DFT results

crystal & symmetry & system & functional & remark & result & expt. \\
\hline
L12 Pt3Sn & Pm-3m & - & PBEsol & without LO-TO splitting & highest optical phonon frequency at Γ 176 cm-1 & - \\
GeSiS4 & I-4 & - & revPBE0 & - & theoretical lowest direct band-gap energy E$_{dir}$ 4.618 eV & - \\
CuAu-I-type MnPd & - & - & r2SCAN & - & net magnetization 0.00 Bohr magnetons per atom & - \\
BaIr$_2$P$_2$ (barium iridium phosphide) & I4/mmm, no. 139 & - & PET-OMat-S (machine-learned potential) & - & cell volume per atom 20.3 Å^3/atom & volume = 19.58 Å³/atom (diffraction) \\
In$_4$BAs$_4$Sb & R3m, no. 160 & - & AM05 & doubtful: it includes the strain energy of another functional's geometry & E$_f$ 0.10 eV per atom & - \\
BaIr$_2$Pd intermetallic & R3m, no. 160 & - & HSE06 & - & E$_f$ -0.17 eV per atom & - \\
Mg$_2$Y$_3$Ag intermetallic & P4/mmm, no. 123 & - & PBEsol & - & C33 61.53 GPa; C44 34.61 GPa; unscreened plasma energy averaged over polarisation directions 3.060 eV; unscreened plasma energy in the basal plane 3.152 eV; Drude ħω_p (c-axis component) 2.866 eV; directionally averaged resistivity–mean free path product 17.54 10⁻¹⁶ Ω m² & - \\
RbBrF$_2$ & R$\bar{3}$m, no. 166 & -2.25% biaxial strain in the (0001) plane, other dimensions held & HISS & - & theoretical lowest direct band-gap energy E$_{dir}$ 5.554 eV & - \\
BaGa$_2$Te$_4$ (barium gallium telluride) & Cccm, no. 66 & - & BEEF-vdW & - & E$_f$ -0.82 eV per atom & - \\
Fr$_2$MoCuI$_6$ (francium molybdenum copper iodide) & Fm$\bar{3}$m, no. 225 & at 1.5 GPa & r2SCAN & not the ground state & cell volume per atom 36.4 Å^3/atom & - \\
stannic chloride & I$\bar{4}$2m, no. 121 & - & PET-OMAD-S+D3(BJ) (machine-learned potential) & - & lowest optical phonon frequency at Γ (imaginary shown as negative) 67.70 cm-1 & - \\
PdNi$_2$Al intermetallic & P4/mmm, no. 123 & at 5 GPa & HSE06 & - & net magnetization 0.32 Bohr magnetons per atom & - \\
silver monochloride & P6$_3$mc, no. 186 & - & vdW-DF3-opt1 & - & theoretical E$_g$ 1.01 eV & AgCl (face-centred cubic, Fm-3m): band gap = 3.3 eV \\
nickel tungsten oxide & P2/c, no. 13 & -2% biaxial strain in the (001) plane & r2SCAN & not the ground state & lowest optical phonon frequency at Γ (imaginary shown as negative) 97.32 cm-1 & - \\
CrCu$_4$ intermetallic & C2/m, no. 12 & - & r2SCAN+rVV10 & - & theoretical E$_g$ 0.00 eV & - \\
Li$_3$Nb$_3$FeOs$_2$Sn$_3$ & Imm2, no. 44 & - & PBEsol & - & theoretical E$_g$ 0.40 eV & - \\
RbKPtH$_2$ (rubidium potassium platinum hydride) & R3m, no. 160 & - & r2SCAN & - & average electron effective mass 0.72 m_0 & - \\
MnPtNi$_4$ intermetallic & Cmmm, no. 65 & +1.5% uniaxial strain along [100], other dimensions held & PBEsol & - & density of electronic states g(E) within roughly 0.2 eV on either side of the Fermi level 1.052 states/eV per atom; spin polarisation in the vicinity of the Fermi level -35.01 %; maximum site-projected spin moment 3.320 μB; strain energy per atom 2.443 meV atom⁻¹; σ (uniaxial, tension positive) 4.444 GPa & - \\
Zr5Hg & P4/mmm & on the lattice of Zr5Zn & LDA & - & density of electronic states g(E) within roughly 0.2 eV on either side of the Fermi level 1.002 states/eV per atom & - \\
CdBe$_4$S$_2$Se$_3$ & Imm2, no. 44 & +3% uniaxial strain along [010] & r2SCAN & - & d$_{max}$ from Cd to its first coordination shell 2.608 Å; average transverse strain -0.672 % & - \\
HfTi$_2$CuAu$_2$Al$_3$ & Amm2, no. 38 & - & SevenNet-0 (machine-learned potential) & - & cell volume per atom 16.7 Å^3/atom & - \\
Al$_2$SSe$_2$ & Imm2, no. 44 & - & LDA & - & cell volume per atom 22.7 Å^3/atom & - \\
RhPt intermetallic & P4/nmm, no. 129 & - & MACE-MPA-0 (machine-learned potential) & - & lowest optical phonon frequency at Γ (imaginary shown as negative) 86.71 cm-1 & - \\
ordered Si$_{0.5}$Ge$_{0.5}$ & Pmma, no. 51 & - & evGW0@PBEsol & - & theoretical lowest direct band-gap energy E$_{dir}$ 1.139 eV & - \\